First-principles data

formula; space group; theory; volume [Å³/atom]; experimental value
monoclinic YbNa3F6; P2_1/c, #14; r²SCAN; 13.7; -
K2NiF4-type MgK2F4; -; r²SCAN; 14.7; -
tetragonal AuCu3Ho2Si4; P-4m2, #115; r²SCAN; 16.1; -
cubic CoFeMnP; F-43m, #216; r²SCAN; 10.6; -
monoclinic BaAs2; Pc, #7; r2SCAN+rVV10; 29.4; volume 28.99 Å³/atom (diffraction)
rhombohedral BiSbTe2Se; R-3m, #166; r2SCAN+D4; 32.1; -
Li2BaPb; Pmmn; r²SCAN; 29.2; -
triclinic ClF3; P1, #1; r2SCAN+rVV10; 15.4; ClF3 (P21/c): volume 16.09 Å³/atom (diffraction)
tetragonal CdBa2; I4/mmm, #139; r2SCAN+rVV10; 45.9; volume 46.23 Å³/atom (diffraction)
tetragonal Ir3V; I4/mmm, #139; GGA-PBE; 14.1; Ir3V (Pm-3m): volume 13.83 Å³/atom (diffraction)
orthorhombic CrMn2K2S4; Ibam, #72; r2SCAN+rVV10; 22.4; -
MgZnF4; I-4m2; GGA-PBE; 13.1; -
rhombohedral IrBiSe; R3, #146; r2SCAN+rVV10; 21.1; -
cubic SnRuW; F-43m, #216; r²SCAN; 18.8; -
tetragonal Mn2LiF6; P4_2/mnm, #136; GGA-PBE; 11.9; -
GdRu2CP; Cmcm; r²SCAN; 14.7; -
hexagonal CuRbSe; P6_3/mmc, #194; GGA-PBE; 27.0; -
cubic UCrBa2O6; Fm-3m, #225; r2SCAN+U; 14.4; -
cubic TcReBa2O6; Fm-3m, #225; r²SCAN; 13.2; -
rhombohedral Mn3Pb2Ge2O12; R-3, #148; r2SCAN+rVV10; 13.7; -
LiCuMnO4; Imma; r2SCAN+U; 9.7; -
tetragonal SrLiTeF; P4/nmm, #129; r²SCAN; 22.1; -
ilmenite-type AgSbO3; -; r²SCAN; 13.8; AgSbO3 (Fd-3m): volume 13.44 Å³/atom (298 K, diffraction)
brannerite-type MgV2O6; C2/m; r2SCAN+U; 11.2; volume 11.28 Å³/atom (diffraction)
monoclinic SnNiLi2O4; P2/m, #10; r2SCAN+U; 9.8; -
tetragonal Zn2Ir2Ca2B; I4/mmm, #139; r²SCAN; 18.8; -
hexagonal Zn2AuK3As3; P-62m, #189; GGA-PBE; 28.0; -
monoclinic MoGd2O4N; C2/m, #12; GGA-PBE; 14.2; -
RbK3Pt2Te4; Pmmn; r2SCAN+rVV10; 32.4; -
Cu2WS4; I-42m; HSE; 24.8; -
orthorhombic Eu3Br5Cl; Imm2, #44; r2SCAN+rVV10; 31.5; -
SnI2F2; R3; r2SCAN+rVV10; 29.4; -